crystal & symmetry & case & method & remark & result & experiment \\
\hline
intermetallic Cu₃Zn₂Al₅ & Cm & +2.4% strain applied along the [001] axis & r2SCAN meta-GGA & - & density of states within about 0.2 eV of the Fermi energy 0.256 states/eV per atom & - \\
intermetallic AgCu₃Ni₂Sn₂ & Amm2 & - & DFT-LDA & - & density of states within about 0.2 eV of the Fermi energy 0.429 states/eV per atom & - \\
hafnium ruthenium nickel silicide Hf₂RuNiSi₂ & R3̄m & at 6 gigapascals & DFT-LDA & - & density of states within about 0.2 eV of the Fermi energy 0.287 states/eV per atom & - \\
intermetallic La₂PtAuAl₆ & Cm & at 2 gigapascals & r2SCAN meta-GGA & doubtful & density of states within about 0.2 eV of the Fermi energy 0.341 states/eV per atom & - \\
MgGeAs₂ & P3m1 & - & PBEsol+D3 & - & density of states within about 0.2 eV of the Fermi energy 0.275 states/eV per atom; mean carrier speed at the Fermi energy 2.918 10⁵ m/s & - \\
L12 AuCu3 & Pm-3m & +3% uniaxial strain along [001] & DFT (PBEsol) & - & density of states within about 0.2 eV of the Fermi energy 0.296 states/eV per atom; mean carrier speed at the Fermi energy 8.272 10⁵ m/s; E(ε) − E(0) 2.838 meV/atom; uniaxial normal stress (compression negative) 3.143 GPa & - \\
Ge₂Ga₂Te₅ & Cm & - & DFT (PBEsol) & - & density of states within about 0.2 eV of the Fermi energy 0.307 states/eV per atom & - \\
SiSn & I4̄m2 & - & LAK & - & density of states within about 0.2 eV of the Fermi energy 0.368 states/eV per atom; mean carrier speed at the Fermi energy 12.73 10⁵ m/s & - \\
ZrSeTe & P6̄m2 & +1% strain applied along the [112̄0] axis & PBE+D3(BJ) & doubtful & density of states within about 0.2 eV of the Fermi energy 0.407 states/eV per atom & - \\
manganese iron selenide MnFeSe₂ & P3̄m1 & - & optB88-vdW & doubtful & density of states within about 0.2 eV of the Fermi energy 0.420 states/eV per atom; spin polarization near the Fermi level 23.71 % & - \\
Rb2CdHfSe4 & P-6m2 & +1.5% biaxial strain in the (0001) plane & DFT (PBE) & doubtful & density of states within about 0.2 eV of the Fermi energy 0.566 states/eV per atom & - \\
rhombohedral LaFeO₃ & - & - & WC & - & density of states within about 0.2 eV of the Fermi energy 0.524 states/eV per atom; largest on-site spin moment 2.957 Bohr magnetons & LaFeO3 (orthorhombic perovskite, Pnma): ordered moment 4.6 μB (for Fe) \\
NbWSe4 & - & sheet & DFT (PBEsol) & - & density of states within about 0.2 eV of the Fermi energy 0.591 states/eV per atom & - \\
Cr3Fe3Ge2 & Amm2 & - & DFT (PBE) & - & density of states within about 0.2 eV of the Fermi energy 0.888 states/eV per atom; spin polarization near the Fermi level 2.58 %; largest on-site spin moment 1.914 Bohr magnetons & - \\
intermetallic ZrFe₂ & Fd3̄m & at the lattice parameters of ZrV₂ & DFT (PBEsol) & - & density of states within about 0.2 eV of the Fermi energy 0.707 states/eV per atom; spin polarization near the Fermi level -5.91 %; largest on-site spin moment 2.122 Bohr magnetons & ZrFe2 (Fd-3m): ordered moment 2.11 μB (for Fe, leaving out a diffuse negative magnetisation, at 4.2 K, by polarised neutron diffraction, on a single crystal) \\
strontium bismuth niobium oxide Sr₂BiNbO₆ & P4/mmm & - & revPBE & - & density of states within about 0.2 eV of the Fermi energy 0.130 states/eV per atom & - \\
CuAsF₄ & Cmmm & at 12 gigapascals & PBE+D4 & - & density of states within about 0.2 eV of the Fermi energy 0.475 states/eV per atom; spin polarization near the Fermi level -68.43 %; largest on-site spin moment 0.227 Bohr magnetons & - \\
silver copper gallium antimonide Ag₃Cu₃GaSb & R3m & - & DFT-LDA & - & density of states within about 0.2 eV of the Fermi energy 0.262 states/eV per atom & - \\
Pd3Al & Pm-3m & - & WC & - & density of states within about 0.2 eV of the Fermi energy 0.812 states/eV per atom; mean carrier speed at the Fermi energy 3.492 10⁵ m/s & - \\
cubic Laves phase LuAl2 & Fd-3m & on the lattice of ScAl2 & r2SCAN meta-GGA & - & density of states within about 0.2 eV of the Fermi energy 0.527 states/eV per atom; shear modulus (VRH average) 83.97 GPa; polycrystalline Young's modulus (Hill) 202.2 GPa; second-order elastic constant C11 242.2 GPa; second-order elastic constant C12 49.85 GPa; second-order elastic constant C44 76.70 GPa & - \\
VSn₂S₃Se₃ & P3m1 & - & DFT-LDA & - & density of states within about 0.2 eV of the Fermi energy 0.271 states/eV per atom; spin polarization near the Fermi level 58.61 %; largest on-site spin moment 1.060 Bohr magnetons & - \\
B2 TiAu & Pm-3m & - & DFT (PBEsol) & - & density of states within about 0.2 eV of the Fermi energy 1.395 states/eV per atom; mean carrier speed at the Fermi energy 2.713 10⁵ m/s; spin polarization near the Fermi level 24.54 %; largest on-site spin moment 0.519 Bohr magnetons & TiAu (orthorhombic Pmma): ordered moment 0.15 μB (for Ti, neutron diffraction) \\
GaAlNP & Pmm2 & - & PBE+D3(BJ) & doubtful & density of states within about 0.2 eV of the Fermi energy 0.035 states/eV per atom & - \\
lithium fluoride Li₂F & P3̄m1 & at the lattice parameters of Ag₂F & DFT-LDA & - & density of states within about 0.2 eV of the Fermi energy 0.137 states/eV per atom & - \\